Formula & Symmetry & System & Theory & Mean atomic volume [Å³/atom] & measured \\
\hline
dimolybdenum trioxide & Immm & - & r2SCAN+U & 12.5 & - \\
AuSiNS & Pna2_1 & - & r2SCAN+rVV10 & 17.4 & - \\
Ru3B4 & P6_3/mmc & - & r2SCAN & 9.6 & - \\
Cu3In3Ga2P2S6 & P-42c & - & r2SCAN+rVV10 & 20.7 & - \\
carbon & Pmma & spin polarization neglected & r2SCAN & 9.7 & C (Fd-3m): volume 5.67 Å³/atom (313 K, diffraction) \\
La2CoN2 & I4/mmm & - & r2SCAN & 17.2 & - \\
YVCo3 & P4/nmm & - & r2SCAN & 15.4 & - \\
zinc tin antimonide & I-42d & - & r2SCAN+rVV10 & 31.1 & - \\
TaMo2C2 & Pbcn & - & r2SCAN & 11.9 & - \\
K2Cu4NiCoS5 & I-4m2 & - & r2SCAN & 17.6 & - \\
TaSb & Pnma & - & r2SCAN & 21.2 & - \\
dialuminum triselenide & Pnma & - & r2SCAN+rVV10 & 23.2 & Al2Se3 (Cc): volume 24.63 Å³/atom (diffraction) \\
NbWS5 & Pm & - & r2SCAN+rVV10 & 19.2 & - \\
LaMnHfO5 & Cc & - & r2SCAN+U & 12.1 & - \\
TiNb2O4 & P-1 & - & r2SCAN+U & 12.1 & - \\
C16 Zr2Fe & - & spin polarization neglected & r2SCAN & 18.6 & Zr2Fe (I4/mcm): volume 19.01 Å³/atom (diffraction) \\
YPd3Bi3 & Cmcm & - & r2SCAN+rVV10 & 22.2 & - \\
Ru3Rh & I4/mmm & - & r2SCAN & 13.6 & - \\
Ti6MnGe & Pmmn & - & r2SCAN & 15.8 & - \\
LiLa3HfTiO9 & P1 & - & r2SCAN & 12.8 & - \\
CuMnOSe & Pmmn & - & r2SCAN+rVV10 & 14.8 & - \\
ScInTe2 & R-3m & - & r2SCAN+rVV10 & 30.1 & - \\
Ta7BiP & C2/m & - & r2SCAN+rVV10 & 18.6 & - \\
Au2Ga2SiO4 & P-4 & - & r2SCAN & 14.4 & - \\
Tl3PbNi4O14 & R-3m & - & r2SCAN & 11.0 & - \\
Sc6Mn3Ni7Ga2 & C2/m & - & r2SCAN & 14.6 & - \\
Mn3Al5 & I4/mmm & - & r2SCAN & 14.1 & - \\
NbSeO4 & Cmm2 & - & r2SCAN+rVV10 & 16.1 & - \\
Bi2Mn2O3S2 & I-4m2 & - & r2SCAN+rVV10 & 16.2 & - \\
Nd3Tb3CrSbTe & P-6 & - & PBEsol & 27.7 & - \\
Nb2MoTe4 & Cm & - & r2SCAN+rVV10 & 24.8 & - \\
Ti3MnRu2O & Fd-3m & - & r2SCAN & 13.3 & - \\